Calculated properties

Calculations on AsOF (space group P2$_1$, monoclinic) with DFT (LDA) (remark: doubtful: it relaxed to a cell whose proportions differ from the given one's by over 8%) yield a volume of 14.2 Å³/atom.

With PBEsol+D4, we obtain for In$_2$GaBAs$_4$ (space group Pmm2, orthorhombic) a volume of 22.2 Å³/atom.

With SevenNet-l3i5 (machine-learned potential), we obtain for HfZrTi$_4$ (space group Immm, orthorhombic) a volume of 19.3 Å³/atom.

With MACE-MPA-0 (machine-learned potential), we obtain for RhPtNiAl3 (space group P3m1) (-3% biaxial strain in the (0001) plane) an energy relative to the unstrained cell of 25.59 meV/atom and a mean in-plane stress, positive in tension of -10.34 GPa.

Calculations on CaMg$_2$Al$_2$N$_4$ (space group Cm, monoclinic) with DFT-PBEsol yield a static dielectric constant of 16.2.

Calculations on AgAuAl$_2$O$_4$ (space group P$\bar{6}$m2, hexagonal) (at p = 2.5 GPa) with DFT-r2SCAN yield a change in volume of -1.319 %.

With PET-OMAD-S (machine-learned potential), we obtain for ordered ZnSe$_{0.25}$Te$_{0.75}$ (space group I$\bar{4}$2m, tetragonal) a volume of 26.5 Å³/atom.

Calculations on VCr$_2$Co$_6$Al$_3$ (space group Immm, orthorhombic) with DFT-PBEsol yield a bulk modulus of 218 GPa.

Calculations on SiO$_2$ (space group C222$_1$, orthorhombic) (+1.2% shear deformation between [100] and [010]) with DFT-PBEsol yield an energy relative to the unstrained cell of 0.128 meV/atom and a shear stress of 0.276 GPa.

Measurements on BaFeO3 (Pm-3m) find a = 3.97 Å (cubic perovskite, powder). Measurements on BaFeO3 (perovskite type) find a density of 6.303 g/cm³ (X-ray cell volume). Calculations on cubic perovskite BaFeO$_3$ with DFT-r2SCAN yield a lattice constant a of 3.939 Å, a density of 6.552 g/cm³ and a mean distance to the nearest neighbour of 2.133 Å.

Calculations on MgZn2SeTe2 (space group Imm2) with DFT-r2SCAN yield a static dielectric constant of 9.1.

With PET-OMat-S (machine-learned potential), we obtain for ordered Zn$_{0.25}$Cd$_{0.75}$Sb$_2$ (space group P1, triclinic) a transverse speed of sound in a polycrystal of 1.673 km/s and an elastic Debye temperature of 168.2 K.